Sr₃Ga₃Ge₂TaO₁₄ (P321), Ga-site Pb (Pb_Ga), sublattice concentration 1/6; DFT (PBEsol); total spin magnetic moment of the cell: 0.998 μB; largest local magnetic moment (spin contribution): 0.164 μB
GaScMg (P31m), neutral Ga vacancy (V_Ga) (next to 6 Mg and 3 Sc), 27-atom supercell; DFT (LDA); electronic density of states near the Fermi level (within about 0.4 eV): 0.535 states/eV per atom
Sr5In3 (Fmmm), Cd substituting for In (site 1 of 3), 1 in 12; hybrid DFT (HSE06); electronic density of states near the Fermi level (within about 0.4 eV): 0.831 states/eV per atom
Ga₃Cu₃SiSe₈ (P4̄), Cu-site Ag (Ag_Cu) (site 2 of 2), sublattice concentration 1/6; DFT (r2SCAN); cell parameter a: 5.660 Å; lattice parameter c: 10.70 Å; average distance from the dopant site to its 4 nearest neighbors: 2.590 Å; per-atom volume change ΔV/V0: 1.911 %
CrMoV₂ (Fm3̄m), neutral antisite vanadium on the Cr sublattice, 32-atom supercell; hybrid DFT (HSE06); electronic density of states near the Fermi level (within about 0.4 eV): 0.827 states/eV per atom
Zn2ZrF8 (C2/m), (001) surface, 4.3 Å film; DFT (r2SCAN); ionisation energy: 8.66 eV
Bi₂CN₁₇ (P1), far configuration; r2SCAN+D4; total spin magnetic moment of the cell: 2 μB; largest local magnetic moment (spin contribution): 0.244 μB
KGeF₃, (100)-oriented film, about 14 Å thick, orientation given in the ordered crystal's axes, with sodium in place of the outermost potassium; hybrid DFT (HSE06); calculated band gap: 4.40 eV
TaZrC₂ (Pmmn); mBEEF; E_f: -0.80 eV per atom
In₃BiS₆(010) (P2₁/m), film thickness 7.7 Å; hybrid DFT (HSE06); calculated minimum direct energy gap: 2.264 eV
Nb₂TaTiN₄ (P4mm), neutral antisite Nb on the Ti sublattice (Nb_Ti), 32-atom supercell; DFT (r2SCAN); average outward displacement of the defect's nearest neighbors: 0.053 Å; displacement d_max of the most displaced host atom: 0.144 Å
AlB₂ (aluminum diboride) (P6/mmm), Al-site Sn (Sn_Al), sublattice concentration 1/8; OFR2; substitution energy E_sub: 3.34 eV
SnPd₂Se₃ (P3̄m1); DFT (PBEsol); atomic volume: 20.4 Å³/atom
Y2RuAgC (P4/mmm), Pt substituting for Ag, 1 in 6; PET-MAD-S 1.6 (machine-learned potential); substitution energy E_sub: -1.71 eV
ordered NbWS₂.₅Se₁.₅ (P1), Se-site Cl (Cl_Se) (site 1 of 3), sublattice concentration 1/6; GFN1-xTB (tight binding); electronic density of states near the Fermi level (within about 0.4 eV): 0.453 states/eV per atom
BiSn₃Sc₈ (I4mm); GAM (remark: doubtful: it includes the strain energy of another functional's geometry); E_f: -0.32 eV per atom
ordered Ta₂W₂.₅Mo₀.₅ (P4/mmm); DFT (PBEsol); K0: 272 GPa
Ni₄Pd₄Rh(110) (I4/mmm), film thickness 22.4 Å; DFT (r2SCAN); electronic density of states near the Fermi level (within about 0.2 eV): 0.981 states/eV per atom; spin polarisation near the Fermi level: -71.99 %; largest local magnetic moment (spin contribution): 1.097 μB
Cd₂BaRb₂Se₄ (C2/m); DFT (PBEsol); E_f: -1.13 eV per atom
SnGaPd₂Sr(100) (P4/nmm), film thickness 6.9 Å; PET-MAD-S 1.6 (machine-learned potential); surface formation energy: 0.92 J/m2
ordered In₀.₁₂₅Ga₀.₇₅Al₀.₁₂₅Sb (P1), neutral antisite In on the Sb sublattice (In_Sb) (site 5 of 8), 32 atoms per supercell, pure elements as reference; r2SCAN+rVV10 (remark: doubtful: it includes the strain energy of another functional's geometry); energy of formation: 1.38 eV
chalcopyrite CdSnP2 (I-42d), Mg substituting for Cd, 1 in 8; hybrid DFT (HSE06); calculated largest gap near EF: 1.284 eV; calculated energy separation between the highest filled and lowest empty states: 1.284 eV [measured: undoped CdSnP2 (I-42d): band gap = 1.17 eV]
Ag2CdSiS3Se (Cm); MACE-MPA-0+D3(BJ) (machine-learned potential); lowest optical phonon frequency at Γ (imaginary shown as negative): 25.69 cm-1
ZnCdBeTe₃(112̄0) (P3m1), film thickness 8.5 Å; WC (remark: doubtful: it includes the strain energy of another functional's geometry); surface formation energy: 0.26 J/m2